{"compound": "CoNi₃Ag₂", "space_group": "P2/m", "method": "MACE-MPA-0 (machine-learned potential)", "bulk modulus B_0 [GPa]": 133}
{"compound": "Ge₂Sc₂S₂Te₃", "space_group": "R3m", "method": "r2SCAN+rVV10", "mean atomic volume [Å³ per atom]": 25.2}
{"compound": "4H-ZnS", "system": "P = 5 GPa", "lab value": "ZnS (4-layer polytype, P63mc) at ambient pressure: volume 19.81 Å³/atom (diffraction)", "method": "HSE06", "remark": "doubtful: the cell may not be fully relaxed", "mean atomic volume [Å³ per atom]": 18.8}
{"compound": "ScPbIO₆", "space_group": "P312", "method": "HISS", "theoretical band gap [eV]": 4.46}
{"compound": "HgTlInSnBr₄", "space_group": "Cm", "method": "r2SCAN", "enthalpy of formation [eV per atom]": -0.82}
{"compound": "Au₃SnBi₂", "space_group": "Fmmm", "method": "r2SCAN", "unit-cell parameter a [angstrom]": 5.854, "lattice parameter b [angstrom]": 5.848, "cell parameter along the c axis [angstrom]": 17.39, "volumetric mass density [g/cm^3]": 12.58, "average nearest-neighbour interatomic distance [angstrom]": 2.854, "average distance from Bi to its 6 nearest neighbors [angstrom]": 2.930}
{"compound": "Na4ZnAs2", "space_group": "R-3m", "system": "-2.4% biaxial strain in the (0001) plane", "method": "HSE06", "unit-cell parameter a [angstrom]": 4.985, "cell parameter along the c axis [angstrom]": 25.49, "volumetric mass density [g/cm^3]": 2.789, "average nearest-neighbour interatomic distance [angstrom]": 2.685, "shortest center-to-vertex distance in the As coordination polyhedron [angstrom]": 2.301, "distance from As to its farthest first-shell neighbor [angstrom]": 2.301}
{"compound": "Sc2AuZnSi2", "space_group": "P-6m2", "system": "on the lattice of La2AuZnSi2", "method": "AM05+U+SOC", "theoretical band gap [eV]": 0.00}